Simulation summary

Mn6IrPd [P-6m2], +1.6% [0001] uniaxial strain, lateral dimensions fixed / LDA (VWN) / computed band gap: 0.0 eV
Ag3Cu3Bi2 [Pmm2] / AM05 / density of states within about 0.2 eV of the Fermi level: 0.370 states/eV per atom
Pb2ZrTiO6 [Pmm2], +1.2% biaxial strain in the (001) plane / PBE / computed smallest direct gap: 2.402 eV
BeTi [Pm-3m] / PBEsol (remark: without LO-TO splitting) / highest zone-center phonon: 489 cm-1
Ge2InSbTe5 [P3m1], +1% uniaxial strain along [11-20], other dimensions held / rev-vdW-DF2 / computed band gap: 0.0 eV
ScInN2 [Cm] / BLYP / electron effective mass: 0.18 m_e
ordered Sc0.5Ga0.5N [P3m1], under biaxial strain of +1% in the (11-20) plane / PET-OMAD-S (machine-learned potential) / energy relative to the unstrained cell: 1.956 meV/atom / mean in-plane stress, positive in tension: 2.476 GPa
rock-salt titanium(III) nitride [Fm-3m], (001) biaxial strain, ε∥ = -4.5%, ε⊥ = 0 / MEAM (force field) / lowest optical phonon at the zone centre (negative if imaginary): 373.2 cm⁻¹
HfNbNi2 [P4/mmm], external pressure of 6 GPa / PET-OMat-S (machine-learned potential) / volume: 15 Å³/atom
Bi3V3N8 [Pm] / PBE / shortest distance from Bi to its first shell of neighbours: 2.200 Å / longest distance from Bi to its first shell of neighbours: 2.324 Å
PbZrO3 [Amm2] / MACE-MPA-0 (machine-learned potential) / energy relative to the Pnma structure: -0.69 meV/atom
Hf2NbN3 [P-3m1], constrained to the Hf2ZrN3 lattice / PW91 / density of states within about 0.2 eV of the Fermi level: 0.336 states/eV per atom
CuAlTi2O6 [R3], (0001) biaxial strain, ε∥ = -2.25%, ε⊥ = 0 / rigid-ion Morse (force field) / energy relative to the unstrained cell: 16.07 meV/atom / mean in-plane stress, positive in tension: -12.77 GPa
ZnSnO3 [R32], started as R32 / rigid-ion Morse (force field) (remark: without LO-TO splitting) / highest zone-center phonon: 771 cm-1
Mn3Ni3SbP2 [P-6], under biaxial strain of -1.2% in the (0001) plane / PBE / magnetic moment: 0.8 μB/atom
rock-salt lanthanum monophosphide / PET-OMAD-S (machine-learned potential) / bulk modulus: 68 GPa [expt.: bulk modulus 67 GPa]
Zr2Al [I4/mcm] / EAM (force field) (remark: doubtful: it relaxed to a cell whose proportions differ from the given one's by over 8%) / volume: 21 Å³/atom
RbCdSb [P4/nmm], (001) biaxial strain, ε∥ = +2.4%, ε⊥ = 0 / PBE0 / computed band gap: 0.0 eV
yttrium orthoscandate [P6_3/mmc], +1.6% uniaxial deformation along [1-100] / GLLB-SC / computed smallest direct gap: 6.302 eV
Ba2CuO2Br [R-3m] / MACE-MPA-0 (machine-learned potential) / volume: 27 Å³/atom [expt.: volume 25.94 Å³/atom (diffraction)]
WNbCN [I-4m2] / AM05 / density of states within about 0.2 eV of the Fermi level: 0.502 states/eV per atom
tetragonal chromium monoboride [I4_1/amd] / PBE / formation energy: -0.5 eV/atom [expt.: CrB (orthorhombic, Cmcm): formation enthalpy -78.9 kJ/mol (298 K)]
bcc elemental chromium / PBE / volume: 12 Å³/atom [expt.: volume 11.99 Å³/atom (diffraction)]
Zr3SnO8 [C2/m] / r2SCAN / density: 5.660 g/cm³ / mean distance to the nearest neighbour: 2.084 Å / lattice constant a: 9.690 Å / lattice constant b: 6.500 Å / lattice constant c: 4.848 Å / β of the conventional cell: 90.36 °